First-principles data

r2SCAN meta-GGA gives Cd2Li2Rb2SSe3 (space group C2) a volume of 26.5 Å³ per atom.

EAM (force field) predicts that Ni3Ti4 (space group P6/mmm) has a volume of 14.5 Å³ per atom.

GGA-PBEsol gives AlGaIn3P5 (space group Cm) (at 2 GPa) a volume of 22.6 Å³ per atom.

r2SCAN meta-GGA gives Cd3S4SeZn2 (space group R3m) a volume of 23.6 Å³ per atom.

HSEsol gives LaPdZn2Si (space group Imm2) a volume of 18.5 Å³ per atom.

HSE06 hybrid DFT gives Ag2Zn (space group I4/mmm) a volume of 16.6 Å³ per atom.

MS1 gives SnPbSeTe (space group Pmm2) a volume of 31.5 Å³ per atom.

rev-vdW-DF2 gives Hf2N2Ti (space group C2/m) a volume of 13.0 Å³ per atom.

HSE06 hybrid DFT predicts that Ca2FeO3 (space group P-3m1) has a volume of 12.4 Å³ per atom.

PET-OMAD-S (machine-learned potential) gives C2Hf4PSi (space group P-6m2) a volume of 15.0 Å³ per atom.

MACE-MPA-0 (machine-learned potential) gives Bi2O8Sb4Te (space group P-1) a volume of 22.7 Å³ per atom.

PET-OMAD-S (machine-learned potential) predicts that Hf3In (space group Pm-3n) has a volume of 21.1 Å³ per atom.

GGA-PBEsol predicts that CsGeS2Te (space group P1) has a volume of 33.5 Å³ per atom.

B3LYP predicts that CaAuF5 (space group P-1) (remark: doubtful: it relaxed to a cell whose proportions differ from the given one's by over 8%) has a volume of 19.4 Å³ per atom.

EAM (force field) gives AuNi (space group Pm-3m) a volume of 13.9 Å³ per atom.

In experiments on Li2S (Fm-3m), the volume is 15.62 Å³/atom (diffraction). PET-OMat-S (machine-learned potential) gives Li2S (space group Pnma) a volume of 14.4 Å³ per atom.

optPBE-vdW predicts that S3Se5Sn3Ti (space group P3m1) (uniaxial strain ε = +0.8% along [1-100]) has a volume of 25.6 Å³ per atom.

GGA-PBEsol gives AuCuGa2O4 (space group P-6m2) (at 8 GPa) a volume of 10.9 Å³ per atom.

As measured, MgS (Fm-3m) has a volume of 17.61 Å³/atom (diffraction). PET-MAD-S 1.6+D3(BJ) (machine-learned potential) predicts that MgS (magnesium monosulfide) (space group P42/mnm) has a volume of 23.3 Å³ per atom.

GGA-PBEsol predicts that AlFe2Zr2 (space group Immm) (uniaxial strain ε = +3% along [100]) has a volume of 15.9 Å³ per atom.

HSE06 hybrid DFT predicts that CsOsF6 (caesium hexafluoroosmate(V)) (space group R-3) (uniaxial strain ε = -1.5% along [1-100]) (remark: doubtful: two programs disagree under PBEsol) has a volume of 19.5 Å³ per atom.

r2SCAN+SOC predicts that Pd3Zn (space group I4/mmm) has a volume of 14.5 Å³ per atom.

Measurements on HgS (F-43m) find a volume of 25.05 Å³/atom (diffraction). r2SCAN+D3(BJ)-ATM predicts that HgS (mercury(II) sulfide) (space group P42/mnm) has a volume of 27.0 Å³ per atom.

GGA-PBEsol gives Ni4Au (space group R-3m) a volume of 12.0 Å³ per atom.